Simulation summary

- tetragonal SnHfSr₂O₆ (I4/m, #87): SevenNet-l3i5 (machine-learned potential) volume 13.8 Å³/atom
- FeCoO2 (P4/mmm): revPBE (remark: not the ground state) density of states within about 0.2 eV of the Fermi level 0.787 states/eV per atom, mean Fermi velocity 1.345 10⁵ m/s, spin polarisation near the Fermi level -91.10 %, largest spin moment on one atom 3.715 μB
- L11 CuPt, (11-20) surface, 6.8 Å film: PBE work function 4.66 eV
- hexagonal CuCo (P-6m2, #187): optB86b-vdW net magnetic moment 0.77 μB/atom
- rhombohedral NiPtHf₂Ge₂ (R3m, #160), (11-20) surface, 4.2 Å film: SevenNet-0 (machine-learned potential) surface energy 1.57 J/m2
- monoclinic As₂Se₃ (P2₁/c, #14), atomically thin sheet, 2 layers: PBE+D3 cleavage energy 0.37 J/m2
- W2S3Se (Pmm2), Cr substituting for W (site 3 of 4), 1 in 8: HSE06 calculated widest gap near the Fermi level 0.956 eV, calculated gap between filled and empty levels 0.956 eV
- Sc2TiSiO7 (Cm): PBE+U energy of mixing from Sc2Si2O7 and Sc2Ti2O7 in the C2/m structure 7.013 meV/atom
- trigonal In₃PSb₂ (P3m1, #156): SevenNet-l3i5 (machine-learned potential) shear modulus (Hill average) 16.15 GPa, Young's modulus (Hill average) 42.92 GPa, elastic constant C11 64.20 GPa, elastic constant C12 31.37 GPa, elastic constant C13 28.01 GPa, elastic constant C33 73.89 GPa
- trigonal ordered In₀.₇₅Al₀.₂₅N (P3m1, #156): r²SCAN lattice constant a 3.430 Å, lattice constant c 11.21 Å
- rhombohedral ordered Hg₀.₅Zn₀.₅S (R3m, #160): r²SCAN volume 22.7 Å³/atom
- monoclinic Ga₂AlAs₃ (Cm, #8): AM05 calculated widest gap near the Fermi level 0.991 eV, calculated gap between filled and empty levels 0.991 eV
- trigonal SiC (P3m1, #156), N substitutional on C (N_C) (site 4 of 5), 1 in 20: r²SCAN lattice constant a 3.073 Å, lattice constant c 12.56 Å, mean distance from the doped site to its 4 nearest neighbours 1.918 Å, change in volume per atom -0.526 %
- CdCl2 (R-3m), sheet, 4 layers: PBE+D3(BJ) calculated band gap 3.56 eV; vs measured: bulk CdCl2 (R-3m): band gap = 6.4 eV (single crystal, near-normal-incidence reflectance)
- ilmenite SnMgO₃, Na substitutional on Mg (Na_Mg), 1 in 8: PBEsol lattice constant a 5.306 Å, lattice constant c 14.19 Å, mean distance from the doped site to its 6 nearest neighbours 2.288 Å, change in volume per atom 1.696 %
- monoclinic InS (C2/m, #12), atomically thin sheet, 3 layers: r2SCAN+D4 electron affinity 3.74 eV
- monoclinic Ga₄InAlSb₆ (Cm, #8): PBE volume 31.1 Å³/atom
- orthorhombic Nb₂O₅ (Pmmn, #59), (010) surface, 12.9 Å film: PBEsol calculated smallest direct gap 2.286 eV; vs measured: bulk Nb2O5 (orthorhombic, Pbam): band gap = 3.5 eV
- rhombohedral Ba₂N (R-3m, #166): PET-MAD-S 1.6 (machine-learned potential) formation energy -0.62 eV/atom
- orthorhombic MoW₂TaSe₈ (Pmm2, #25), neutral Ta self-interstitial (Taᵢ), 24-atom cell, from the pure elements: PET-MAD-S 1.6 (machine-learned potential) (remark: doubtful: it includes the strain energy of another functional's geometry) formation energy 3.55 eV
- orthorhombic GaNi₂As (Pmn2₁, #31): LDA volume 12.8 Å³/atom
- WC-type MoN (P-6m2), (11-20) surface, 5.7 Å film: PBE density of states within about 0.2 eV of the Fermi level 0.478 states/eV per atom
- rhombohedral BiSbSe₂Te (R-3m, #166), atomically thin sheet, 1 layer: PBE+D3(BJ) cleavage energy 0.43 J/m2
- KNa3Ag8S6 (Cm): r²SCAN volume 20.9 Å³/atom